[GGA-PBEsol] Sr2CuPd3P4 (P-4m2), +1.5% biaxial strain in the (001) plane: volume per atom = 17.7 Å^3/atom
[GGA-PBEsol] CoMo2W (R-3m): volume per atom = 14.4 Å^3/atom
[r²SCAN-L] Zn5CdS4Te2 (R3): volume per atom = 23.4 Å^3/atom
[EAM (force field)] Pd2Co5 (C2/m): volume per atom = 12.4 Å^3/atom
[SevenNet-0 (machine-learned potential)] Ta2Sc2BC2 (P1): volume per atom = 14.2 Å^3/atom
[GGA-PBEsol] Pd2LaCaAs2 (P-3m1): volume per atom = 21.2 Å^3/atom
[r²SCAN+D3(BJ)] C18H10S4 (P-1), at 8 gigapascals: volume per atom = 9.1 Å^3/atom
[PET-OMAD-S (machine-learned potential)] Ga2In2STe5 (Cm), (100) plane strained biaxially by +1.5%: volume per atom = 31.8 Å^3/atom
[MACE-MPA-0 (machine-learned potential)] Sr3Sb2P (P-62m): volume per atom = 34.4 Å^3/atom
[r²SCAN] α-AgGaO2: volume per atom = 12.0 Å^3/atom; vs observed: AgGaO2 (Pna21): volume = 13.59 Å³/atom (293 K, diffraction)
[BEEF-vdW] VTiHfSe6 (Cm), -1.5% uniaxial deformation along [010]: volume per atom = 24.5 Å^3/atom
[HSEsol] Sr4Sb2Se (I4/mmm): volume per atom = 37.9 Å^3/atom